Crystal	Space group	expt.	Theory	Remark	Formation energy [eV per atom]
B2 O10 Pb4 S1	P2<sub>1</sub>/c	-	B3LYP	-	-1.8
B3 Cd4 Lu1 O10	Cm	-	PBEsol	-	-2.1
lithium gallium selenide	Pna2<sub>1</sub>	-	vdW-DF-cx	-	-0.9
Heusler Ru<sub>2</sub>TiSi	-	-	RPBE	-	-0.9
Heusler Pd<sub>2</sub>TiIn	-	-	AM05	-	-0.6
rubidium hexafluorozirconate	P-3m1	-	PBE	-	-3.4
CeB4	P4/mbm	-	optB88-vdW	-	-0.6
LaAl	Cmcm	-	BLYP	-	-0.4
rock-salt niobium carbide	Fm-3m	formation enthalpy -33.6 kcal/mol (NaCl type, 298 K)	vdW-DF-cx	-	-0.7
NaOsO3	Pnma	-	rev-vdW-DF2	-	-1.4
erbium monosilicide	Cmcm	-	PBE	-	-0.8
YAuGe	P63mc	-	r2SCAN	-	-0.9
B2 ruthenium aluminide	Pm-3m	formation enthalpy -120 kJ/mol, or -0.64 eV/atom	BEEF-vdW	-	-0.7
Tl<sub>3</sub>AsS<sub>4</sub> fangite	-	-	r2SCAN-L	-	-0.4
CaFe<sub>4</sub>Sb<sub>12</sub> (calcium iron antimonide)	Im-3	-	BEEF-vdW	-	-0.1
ε-FeSi	P213	formation enthalpy -80.3 kJ/mol (298 K)	B3LYP	-	0.1
anti-CdI2-type tantalum hemicarbide	-	formation enthalpy -202.92 kJ/mol (298 K)	PBE	-	-0.6
hexagonal P4O10	R3c	formation enthalpy -2984 kJ/mol (hexagonal, single crystal, 298.15 K, relative to white phosphorus)	SCAN	-	-2.1
palladium ditelluride	P-3m1	formation enthalpy -75.75 kJ/mol (298.15 K, solution calorimetry)	r2SCAN, corrected for spin-orbit coupling	-	-0.3
Bi2 Ge3 O9	P6<sub>3</sub>/m	-	revPBE	-	-1.4
paraelectric antimony sulfoiodide	Pnma	SbSI (phase not stated): formation enthalpy -25.4 kcal/mol (vapour pressure measurement)	revPBE	it relaxed far from the starting structure	-0.3
Bi7 F11 O5	C2	-	RPBE	-	-1.9
rhodium germanide	Pnma	formation enthalpy -113.8 kJ/mol (direct synthesis calorimetry)	BLYP	-	-0.4
1T-hafnium ditelluride	P-3m1	-	OFR2	-	-0.9
demicheleite-(I) (bismuth sulfoiodide)	-	formation enthalpy -116.3 kJ/mol (powder, 298 K, decomposition pressure measurements)	HSE06	it relaxed far from the starting structure	-0.4
filled skutterudite PrFe<sub>4</sub>P<sub>12</sub>	-	-	r2SCAN0	-	-0.3
cubic Laves phase LuAl<sub>2</sub>	-	-	LAK	-	-0.5
alpha-lithium nitride	-	formation enthalpy -164 kJ/mol, or -0.425 eV/atom	BEEF-vdW, with its ensemble's spread	-	-0.4
B2 cesium auride	-	-	PBE	-	-0.3
Cs2HgSe2	Pbam	-	vdW-DF-cx	-	-0.9
thiospinel CuV<sub>2</sub>S<sub>4</sub>	-	-	PBEsol	-	-0.8
omeiite (OsAs<sub>2</sub>)	Pnnm	-	r2SCAN	-	-0.3